Calculated properties

Experimentally, FeTa2O6 (P42/mnm) has a volume of 11.58 Å³/atom (diffraction). According to GGA-PBEsol, FeTa2O6 (iron(II) tantalate) [C2/m] has a volume of 12.2 Å³ per atom.
According to r²SCAN+rVV10, Ga2NP [Cm] has a volume of 15.3 Å³ per atom.
At the r²SCAN level, In5AsSb4 [Imm2] shows a volume of 33.8 Å³ per atom.
According to GGA-PBEsol, Ba2NiSbO6 [Fm-3m] has a volume of 12.7 Å³ per atom.
At the HSE level, Ba2Sr3Ca [Amm2] shows a volume of 58.5 Å³ per atom.
At the HSE06+D3 level, Mo4Se7S [R3m] shows a volume of 19.9 Å³ per atom.
At the EAM (force field) level, Zr2TiAu [P4/mmm] shows a volume of 20.9 Å³ per atom.
At the GGA-PBEsol level, MgHf4Zn5 [P4/mmm] shows a volume of 17.2 Å³ per atom.
At the GGA-PBEsol level, Ti2CoIr3 [Pmn21] shows a volume of 13.7 Å³ per atom.
At the r²SCAN level, WPt3Ni [C2/c] shows a volume of 14.4 Å³ per atom.
At the mBEEF level, Ag4Pt5 [I4/mmm] shows a volume of 15.7 Å³ per atom.
According to HSE, CsICl6 [R-3m] has a volume of 35.0 Å³ per atom.